Formula, Space group, System, Functional, Remark, Result, measured
AlFeH6Na, "P312, trigonal", "neutral oxygen interstitial (O(i)), 72-atom cell, from the pure elements", WC, doubtful: it includes the strain energy of another functional's geometry, energy of formation -2.08 eV, -
AlGa3Sr2, "P-6m2, hexagonal", "neutral aluminum self-interstitial (Al(i)), 24-atom cell", r2SCAN meta-GGA, -, displacement d_max of the most displaced host atom 0.991 Å, -
In2LaPd4, -, "(101)-oriented film, about 9 Å thick (on the ordered crystal's own axes), with Cd for the outermost In", N12, -, E_vac − EF 4.04 eV, -
B2C2Mg, "Pnnm, orthorhombic", -, HSE06 hybrid DFT, -, cell length a 4.607 Å; b lattice parameter 7.223 Å; lattice constant c 2.759 Å; mass density 2.530 g/cm3; mean nearest-neighbour distance 1.717 Å; minimum nearest-neighbour distance 1.565 Å, -
Ba3In2O6, "I4/mmm, tetragonal", "substitutional lutetium on the barium site (Lu(Ba)) (8-fold site), 1 in 9", HSE06 hybrid DFT, -, calculated largest spacing between adjacent energy levels near the Fermi level 1.828 eV; calculated HOMO-LUMO gap 0.000 eV, "undoped Ba3In2O6 (tetragonal, I4/mmm): band gap 2.8 eV (powder)"
GaSn2Y6 (10-10) surface, "P-62m, hexagonal", 14.2 Å film, r2SCAN meta-GGA, -, E_vac − EF 2.95 eV, -
MnPd2Te4, "I41/amd, tetragonal", "substitutional arsenic on the tellurium site (As(Te)), 1 in 16", PBEsol+DMFT, -, maximum long-time d-shell magnetic moment in the paramagnetic phase 3.344 μB; max. instantaneous d moment 3.555 μB, -
Ag4NbPt, "P2/m, monoclinic", -, DFT (PBEsol), -, DOS near EF (about ±0.4 eV) 0.651 states/eV per atom, -